Simulation summary

Mn2ScSbO6 [P1] by r2SCAN+U -> B0 140 GPa
L21 InAg2Nd by DFT (r2SCAN) -> B0 79 GPa
Sr3AlB3O9 [R-3, no. 148] by DFT (r2SCAN) -> B0 105 GPa
BaRa2K2O4 [C2/m, no. 12] by DFT (r2SCAN) -> B0 35 GPa
Sn23Sr7Sb2O32 [P1, no. 1] by DFT (r2SCAN) -> B0 32 GPa
Nb2Pd2Be15 [R-3m] by r2SCAN+rVV10 -> B0 156 GPa
CsGdF4 [Pnma] by DFT (r2SCAN) -> B0 64 GPa
Mo3W2In2O10 [P-1, no. 2] by DFT (r2SCAN) -> B0 66 GPa
calcium scandium silicate (Ca3Sc2Si3O12) [Ia-3d, no. 230] by DFT (r2SCAN) -> B0 144 GPa
BeZn3S4 [Pmn21, no. 31] by r2SCAN+rVV10 -> B0 85 GPa
EuAl4 [I4/mmm] by DFT (r2SCAN) -> B0 61 GPa
W7FeSe16 [P-6m2, no. 187] by DFT (r2SCAN) -> B0 35 GPa
NaMg2Ti2Nb6N11 [R-3m] by DFT (r2SCAN) -> B0 238 GPa
Nb3In2HS6 [P-3c1, no. 165] by r2SCAN+rVV10 -> B0 36 GPa
ZnCu3Ni9V3 [P21/m, no. 11] by DFT (r2SCAN) -> B0 212 GPa
Ni14Ca2B [P42/mnm, no. 136] by DFT (r2SCAN) -> B0 153 GPa
B2 RuV by DFT (r2SCAN) -> B0 250 GPa
CoW2 [P42/mnm, no. 136] by DFT (r2SCAN) -> B0 283 GPa
Co7MnAs23S [P1, no. 1] by DFT (r2SCAN) -> B0 115 GPa
PbZrScYB3N [P-6m2, no. 187] by DFT-PBEsol -> B0 130 GPa
Mo6Sc2O21 [R-3, no. 148] by DFT (r2SCAN) -> B0 20 GPa
Mn4As3Te [Cmmm, no. 65] by DFT (r2SCAN) -> B0 71 GPa
Zn3La4Sb8 [I-42m, no. 121] by r2SCAN+rVV10 -> B0 61 GPa
NiCdSi2O6 [C2/c, no. 15] by r2SCAN+U -> B0 108 GPa
BiBa2LiSe [P63/mmc, no. 194] by DFT (r2SCAN) -> B0 33 GPa
RhNb2O6 [P42/mnm] by DFT (r2SCAN) -> B0 221 GPa
Th2Co2In [Cmmm] by DFT (r2SCAN) -> B0 101 GPa
Y3Ni2Sn3 [Cmcm] by DFT (r2SCAN) -> B0 89 GPa
vanadium dioxide(B) [C2/m, no. 12] by r2SCAN+U -> B0 178 GPa; vs expt.: VO2 (C2/m): bulk modulus 129.1 GPa (nanostructure, X-ray diffraction in a diamond anvil cell)
Ru3CsO6 [P21/m, no. 11] by r2SCAN+U -> B0 54 GPa
manganochromite (manganese chromite) by r2SCAN+U -> B0 187 GPa; vs expt.: bulk modulus 199.2 GPa (powder, synchrotron XRD in diamond-anvil cell to 9 GPa)
Be2IrLi [Fm-3m, no. 225] by r2SCAN+rVV10 -> B0 149 GPa